W<sub>3</sub>VS<sub>8</sub> (space group Pmm2) / GGA-PBE / electronic density of states near the Fermi level (within about 0.4 eV): 0.233 states/eV per atom
Cu<sub>3</sub>NiSb<sub>3</sub>As<sub>5</sub> (space group Pm) / GGA-PBEsol / electronic density of states near the Fermi level (within about 0.4 eV): 0.441 states/eV per atom
TiMo₂ReS₈ (space group Imm2) / vdW-DF-C09 / electronic density of states near the Fermi level (within about 0.4 eV): 0.188 states/eV per atom
Zr2WMoS8 (space group Pm) / PBE+D3(BJ) / electronic density of states near the Fermi level (within about 0.4 eV): 0.549 states/eV per atom
TiS (space group Cmcm) / revPBE / electronic density of states near the Fermi level (within about 0.4 eV): 0.620 states/eV per atom
HfZrN<sub>2</sub> (space group P4mm), +2% isotropic strain within the (001) plane / GGA-PBEsol (remark: doubtful) / electronic density of states near the Fermi level (within about 0.4 eV): 0.318 states/eV per atom / ΔE vs. the undeformed cell: 17.38 meV atom⁻¹
Hf<sub>4</sub>AlN<sub>3</sub> (space group P6<sub>3</sub>/mmc) / GGA-PBEsol / electronic density of states near the Fermi level (within about 0.4 eV): 0.231 states/eV per atom
Mo<sub>3</sub>NbS<sub>8</sub> (space group P-6m2) / PBE+D3(BJ) / electronic density of states near the Fermi level (within about 0.4 eV): 0.190 states/eV per atom
Si<sub>2</sub>CGe (space group Cm) / GFN1-xTB (tight binding) / electronic density of states near the Fermi level (within about 0.4 eV): 0.114 states/eV per atom
ReW<sub>2</sub>O<sub>9</sub> (space group P-3m1), -2% uniaxial strain parallel to [11-20] / DFT-LDA / electronic density of states near the Fermi level (within about 0.4 eV): 0.136 states/eV per atom / ΔE vs. the undeformed cell: 3.928 meV atom⁻¹ / uniaxial stress (+ tensile, − compressive): -4.479 GPa
spinel HgCr<sub>2</sub>S<sub>4</sub> / LDA (VWN) / electronic density of states near the Fermi level (within about 0.4 eV): 0.274 states/eV per atom / spin polarization near the Fermi level: 86.45 % / maximum atom-resolved spin moment: 2.792 μ_B [experiment: ordered moment 2.71 μB (for Cr, 4.2 K)]
NiAg<sub>11</sub>Sn<sub>3</sub>Sb (space group Pm), -3% biaxial strain in (100), no Poisson relaxation / GGA-PBEsol / electronic density of states near the Fermi level (within about 0.4 eV): 0.297 states/eV per atom / ΔE vs. the undeformed cell: 25.52 meV atom⁻¹ / half-trace of the in-plane stress tensor (compression negative): -8.361 GPa
Fe<sub>6</sub>Co<sub>5</sub>Ni (space group Cmmm), +1% isotropic strain within the (001) plane / GGA-PBEsol / electronic density of states near the Fermi level (within about 0.4 eV): 0.947 states/eV per atom / spin polarization near the Fermi level: -65.97 % / maximum atom-resolved spin moment: 2.716 μ_B / ΔE vs. the undeformed cell: 1.216 meV atom⁻¹ / half-trace of the in-plane stress tensor (compression negative): 1.760 GPa
Ca2RuO4 (space group Cmce), +0.75% uniaxial strain along [010] / GGA-PBEsol / electronic density of states near the Fermi level (within about 0.4 eV): 0.418 states/eV per atom / spin polarization near the Fermi level: -8.79 % / maximum atom-resolved spin moment: 0.828 μ_B / ΔE vs. the undeformed cell: 0.215 meV atom⁻¹ / uniaxial stress (+ tensile, − compressive): 0.845 GPa [experiment: unstrained Ca2RuO4 (S-Pbca (insulating)): ordered moment 1.3 μB (for Ru, neutron powder diffraction)]
Ti<sub>4</sub>Pt<sub>3</sub>NiSi<sub>8</sub> (space group Pm), +2% uniaxial strain parallel to [001] / GGA-PBE / electronic density of states near the Fermi level (within about 0.4 eV): 0.590 states/eV per atom / ΔE vs. the undeformed cell: 2.306 meV atom⁻¹ / uniaxial stress (+ tensile, − compressive): 2.194 GPa
VHfTaC<sub>3</sub> (space group P-3m1), +1.6% strain along the [0001] axis, no transverse cell relaxation / GGA-PBE / electronic density of states near the Fermi level (within about 0.4 eV): 0.358 states/eV per atom / ΔE vs. the undeformed cell: 4.020 meV atom⁻¹ / uniaxial stress (+ tensile, − compressive): 7.966 GPa
Nb<sub>3</sub>WO<sub>8</sub> (space group P2/m) / SCAN / electronic density of states near the Fermi level (within about 0.4 eV): 0.409 states/eV per atom
Pt8GeSi3 (space group P2/m), +1% biaxial strain in the (001) plane / rSCAN / electronic density of states near the Fermi level (within about 0.4 eV): 0.258 states/eV per atom
HfRu2IrO8 (space group Pmmm), +4.5% biaxial strain in the (100) plane / GGA-PBEsol / electronic density of states near the Fermi level (within about 0.4 eV): 0.680 states/eV per atom
CuO (space group P6<sub>3</sub>/mmc) / r²SCAN (remark: doubtful) / electronic density of states near the Fermi level (within about 0.4 eV): 0.844 states/eV per atom
InCuO (space group P-42m) / GGA-PBE / electronic density of states near the Fermi level (within about 0.4 eV): 0.413 states/eV per atom
WMo<sub>2</sub>N<sub>3</sub> (space group P-3m1), -3% uniaxial strain parallel to [1-100] / AM05 / electronic density of states near the Fermi level (within about 0.4 eV): 0.457 states/eV per atom
Au<sub>3</sub>Bi<sub>2</sub>PS<sub>6</sub> (space group P-3m1) / PBE+D3(BJ) (remark: doubtful) / electronic density of states near the Fermi level (within about 0.4 eV): 0.253 states/eV per atom
SnPt<sub>3</sub>SSe<sub>7</sub> (space group P3m1) / GFN1-xTB (tight binding) / electronic density of states near the Fermi level (within about 0.4 eV): 0.438 states/eV per atom